First-principles data

- Co6Fe6H5Ni4 in R3m, rhombohedral: DFT (r2SCAN) volume 8.9 Å³/atom
- cesium nitrite (CsNO2) in P21, monoclinic: r2SCAN+rVV10 volume 19.4 Å³/atom
- pyrite-type lead dioxide: r2SCAN+rVV10 volume 12.8 Å³/atom [lab value: PbO2 (P42/mnm): volume 13.88 Å³/atom (diffraction)]
- Cu2Mn3Te4 in P-42m, tetragonal: r2SCAN+rVV10 volume 25.5 Å³/atom
- BaBeO4Si in F-43m, cubic: hybrid DFT (HSE06) volume 14.4 Å³/atom
- diiron arsenide (Fe2As) in P21/c, monoclinic: DFT (r2SCAN) volume 13.9 Å³/atom [lab value: Fe2As (P4/nmm): volume 13.10 Å³/atom (diffraction)]
- HgMo6S8 in R-3: DFT (r2SCAN) volume 18.7 Å³/atom
- chalcopyrite silver gallium sulfide in I-42d, tetragonal: hybrid DFT (HSE06) volume 21.8 Å³/atom [lab value: volume 21.15 Å³/atom (diffraction)]
- La5Cr3Tc3O18 in P1: r2SCAN+U volume 12.4 Å³/atom
- Mn3Br2Cl5 in P-1: r2SCAN+rVV10 volume 23.9 Å³/atom
- B2O6Rb2Ti in R-3m, rhombohedral, spin-unpolarized: r2SCAN+rVV10 volume 12.6 Å³/atom
- NaCl-type gadolinium monoxide: DFT (PBE) volume 14.8 Å³/atom
- MgO12Re2Sr4 in R-3m, rhombohedral: DFT (r2SCAN) volume 12.5 Å³/atom
- Mn3Be2N in C2/m: r2SCAN+rVV10 volume 10.6 Å³/atom
- GeIrMn in P63/mmc, hexagonal: DFT (r2SCAN) volume 14.7 Å³/atom
- Co3Li2O8Sb in R-3m, rhombohedral: r2SCAN+U volume 9.7 Å³/atom
- kagome CoSn: DFT (r2SCAN) volume 16.6 Å³/atom
- diopside (calcium magnesium metasilicate) in C2/c, monoclinic: DFT (PBE) volume 11.4 Å³/atom [lab value: volume 10.93 Å³/atom (10 K, diffraction)]
- Ba2CsO9Pa2Y in P-3m1, trigonal: DFT (r2SCAN) volume 17.2 Å³/atom
- lithium orthotitanate (Li4TiO4) in I41/a, tetragonal: DFT (r2SCAN) volume 9.2 Å³/atom
- Ca2Pb in Pnma: r2SCAN+rVV10 volume 32.0 Å³/atom
- LaAu2Sn in R-3m: DFT (r2SCAN) volume 24.1 Å³/atom
- Al2O7Ti2 in C2/m, monoclinic: DFT (r2SCAN) volume 11.1 Å³/atom
- BeEuO4Si in P63, hexagonal: DFT (r2SCAN) volume 12.0 Å³/atom